According to revTPSS, Rb3Cr3Se2S4 in P1 has a magnetic moment per atom of 0.75 μB per atom.

According to DFT-HSE06, Fr2MnI2Cl4 in I4/mmm (under biaxial strain of +0.5% in the (001) plane) has a magnetic moment per atom of 0.33 μB per atom.

According to DFT-HSE06, MnPbSeTe in Pmn21 (remark: not the ground state) has a magnetic moment per atom of 1.25 μB per atom.

At the DFT-PBEsol level, Er3InC in Pm-3m (on the lattice of Er3InO) shows a magnetic moment per atom of 1.73 μB per atom.

At the DFT-PBEsol level, FeCu3C6N6 in P-31m shows a magnetic moment per atom of 0.06 μB per atom.

At the SOGGA level, V2TiS5Te in P3m1 shows a magnetic moment per atom of 0.16 μB per atom.

According to AM05+SOC, PtNi5 in P-6m2 has a magnetic moment per atom of 0.58 μB per atom.

At the DFT-PBEsol level, WFe2Ni in P4/mmm shows a magnetic moment per atom of 0.40 μB per atom.

According to HISS, AgMnO2 in C2/m (-1% biaxial strain in the (100) plane) (remark: not the ground state) has a magnetic moment per atom of 1.00 μB per atom.

At the DFT-r2SCAN level, Ru6ZnGaSn4 in P6/mmm shows a magnetic moment per atom of 0.55 μB per atom.

According to DFT-PBEsol, GdGeO in C2/m has a magnetic moment per atom of 0.00 μB per atom.

According to PBEsol+SOC, VMo3Ru4 in P-6m2 has a magnetic moment per atom of 0.09 μB per atom.

According to DFT-PBEsol, L12 Ni3Fe in Pm-3m has a magnetic moment per atom of 1.18 μB per atom. In the lab, it shows a saturation moment per atom of 1.183 μB (magnetic induction).

According to r2SCAN+SOC, Nb5Fe in P4/mmm has a magnetic moment per atom of 0.10 μB per atom.

According to DFT-r2SCAN, V6AlGe in Pm-3 (remark: doubtful) has a magnetic moment per atom of 0.32 μB per atom.

According to DFT-PBEsol, SrEuCu2As2 in P-3m1 has a magnetic moment per atom of 1.17 μB per atom.